Calculated properties

Within DFT-PBEsol, Hf8TeSeS2 (space group Imm2, orthorhombic) is found to have a volume of 20.2 Å³ per atom.

IrPtAl2 (space group Cmme, orthorhombic) was studied in HISS, where its volume equals 14.0 Å³ per atom.

Within PET-OMAD-S (machine-learned potential), InGaTe (space group P3m1, trigonal) ([0001] axis strained uniaxially by -1%) is found to have a volume of 26.4 Å³ per atom.

Within SG4, FeSi2 (space group P4/mmm, tetragonal) ((001) in-plane biaxial strain of -1.6%) is found to have a volume of 11.9 Å³ per atom. Measurements on unstrained FeSi2 (P4/mmm) find a volume of 12.88 Å³/atom (diffraction).

Within AM05, Cs3KAu2Bi2 (space group Pm, monoclinic) is found to have a volume of 42.2 Å³ per atom.

Within PET-OMat-S (machine-learned potential), D022 NbAl3 is found to have a volume of 16.0 Å³ per atom.

Within MACE-MPA-0 (machine-learned potential), AlB2N3 (space group I-4m2, tetragonal) (external pressure of 1.5 GPa) is found to have a volume of 7.3 Å³ per atom.

Rb2InBiI6 (space group R-3, rhombohedral) ((11-20) in-plane biaxial strain of -2.4%) was studied in DFT-PBEsol, where its volume equals 45.3 Å³ per atom.

Within r²SCAN0+SOC, RbAgBr2 (space group R-3m, rhombohedral) is found to have a volume of 31.2 Å³ per atom.

TiNi5Al4 (space group P4/mmm, tetragonal) was studied in vdW-DF3-opt2, where its volume equals 12.1 Å³ per atom.

YAlIn2F8 (space group P-1, triclinic) was studied in DFT-PBEsol, where its volume equals 15.7 Å³ per atom.

NbRuCo2 (space group P4/mmm) was studied in HSE12s, where its volume equals 12.4 Å³ per atom.